Simulation summary

- rock-salt silver monochloride: DFT-HSE06 theoretical band gap Eg 2.40 eV [experiment: band gap = 3.25 eV]